DFT results

r²SCAN+rVV10 run on triclinic ZnPSe2S in P-1 finished: ΔE_f = -0.45 eV/atom
rVV10 run on HfRuI2Br4 in C2/m finished: ΔE_f = -1.12 eV/atom
TM run on orthorhombic NbMo2 in Cmcm, at 4 gigapascals finished: N(E) within ~0.2 eV of E_F = 0.505 states/eV per atom
SevenNet-0 (machine-learned potential) run on Ni3In2Ge in P6/mmm finished: G_Hill = 29.20 GPa, modulus of elasticity (Hill average) = 81.10 GPa, stiffness matrix element C11 = 172.0 GPa, stiffness matrix element C12 = 119.3 GPa, stiffness matrix element C13 = 84.82 GPa, stiffness matrix element C33 = 175.8 GPa
PBEsol run on rhombohedral Ga3B2As4Sb in R3m finished: V/N = 19.9 Å³ per atom
LDA run on tetragonal niobium arsenide in I41md, [100], [001] shear strain component = +5.4% finished: strain-induced change in total energy = 13.94 meV/atom, τ = 5.269 GPa
LDA (VWN) run on orthorhombic NiPtCuAl in Pmmm finished: N(E) within ~0.2 eV of E_F = 0.267 states/eV per atom
PBEsol run on orthorhombic HfSiC2 in Pmc21 (remark: doubtful: the gap is so narrow that the bands may be inverted) finished: CBM effective mass = 0.60 m₀
r2SCAN run on CaSrAu4 in C2/m finished: V/N = 24.0 Å³ per atom
r²SCAN+D4 run on monoclinic K2Cd2STe2 in C2/m finished: CBM effective mass = 0.22 m₀
PBEsol run on In3Sn2 in P-3m1 finished: V/N = 28.2 Å³ per atom
PBEsol run on NaLaAuBi in F-43m finished: G_Hill = 19.26 GPa, modulus of elasticity (Hill average) = 51.31 GPa, stiffness matrix element C11 = 81.22 GPa, stiffness matrix element C12 = 35.84 GPa, stiffness matrix element C44 = 17.26 GPa
r2SCAN run on HfZr2Ru3 in P4/mmm, -1.5% uniaxial strain along [001] finished: N(E) within ~0.2 eV of E_F = 0.247 states/eV per atom, strain-induced change in total energy = 4.247 meV/atom, uniaxial stress (tension positive) = -5.261 GPa
RPA@r²SCAN run on rhombohedral SrPdH2 in R-3m finished: ΔE_f = -0.51 eV/atom
optPBE-vdW run on trigonal Cd2MnCl6 in P-31m (remark: doubtful) finished: hole effective mass (harmonic mean over directions) = 2.011 m₀
PET-MAD-S 1.6 (machine-learned potential) run on hexagonal CsAgSe in P63/mmc (remark: without LO-TO splitting) finished: highest optical phonon frequency at Γ = 147 cm^-1
r2SCAN run on rhombohedral Zn2Ga3AlO8 in R-3m, (0001) biaxial strain, ε_∥ = +3%, ε_⊥ = 0 finished: average nearest-neighbor distance = 1.977 angstrom, distance from zinc to the closest atom in its first coordination shell = 1.980 angstrom, distance from zinc to the furthest atom in its first coordination sphere = 2.031 angstrom
r2SCAN run on hexagonal K4Na2PAs in P-6m2 (remark: without LO-TO splitting) finished: highest optical phonon frequency at Γ = 173 cm^-1
HSE06 run on monoclinic InGa2AlN2As2 in Pm finished: V/N = 17.3 Å³ per atom
r²SCAN+rVV10 run on monoclinic Ge4Se3S in Pm finished: ΔE_f = -0.24 eV/atom
PBEsol run on hexagonal TiMoInC in P-6m2 finished: softest optical mode frequency at q = 0 (negative if unstable) = 67.87 cm^-1, phonon-limited basal-plane resistivity at 300 K = 31.23 μΩ·cm, c-axis ρ_e-ph at 300 K = 64.89 μΩ·cm, electron-phonon mass enhancement parameter λ = 0.302, electron MFP at 300 K = 5.208 nm
PBEsol run on monoclinic GeSiS2Se2 in C2 finished: long-wavelength index of refraction (isotropic average) = 2.586
PBEsol run on ZrGeO4 in Cmmm, +1.5% biaxial strain in the (001) plane finished: V/N = 11.4 Å³ per atom [experimental value: unstrained ZrGeO4 (I41/a): volume = 10.41 Å³/atom (diffraction)]
PET-OMat-S (machine-learned potential) run on orthorhombic Ba2Ir2CuRhB4 in C222 finished: bulk modulus = 90 GPa
r2SCAN run on tetragonal Fr2NbSeCl5 in I4mm finished: V/N = 33.6 Å³ per atom
r2SCAN run on monoclinic RbAgInF6 in C2 finished: volumetric mass density = 4.051 g/cc, average nearest-neighbor distance = 2.166 angstrom, lattice parameter a = 5.984 angstrom, b = 9.753 angstrom, β (conventional cell) = 92.07 degrees, mean bond length between the In site and its 6 nearest neighbours = 2.091 angstrom
LDA run on monoclinic Mg2CdHgZnSe5 in Cm finished: CBM effective mass = 0.09 m₀
OFR2 run on ZrScAg8 in P4/m finished: V/N = 17.4 Å³ per atom
PET-OMAD-S (machine-learned potential) run on Sc2ZnAl in P4/mmm finished: G_Hill = 45.11 GPa, modulus of elasticity (Hill average) = 112.7 GPa, stiffness matrix element C11 = 102.9 GPa, stiffness matrix element C12 = 58.91 GPa, stiffness matrix element C13 = 63.08 GPa, stiffness matrix element C33 = 98.44 GPa
LDA run on trigonal InAl3P3Sb in P3m1 finished: V/N = 23.1 Å³ per atom
PBEsol+U+SOC run on RbZnP in P-6m2 finished: calculated electronic band gap = 0.68 eV
PBEsol run on Na2CdSTe in P3m1 finished: hole effective mass (harmonic mean over directions) = 0.326 m₀, G_Hill = 13.98 GPa, modulus of elasticity (Hill average) = 35.97 GPa, stiffness matrix element C11 = 55.73 GPa, stiffness matrix element C12 = 27.93 GPa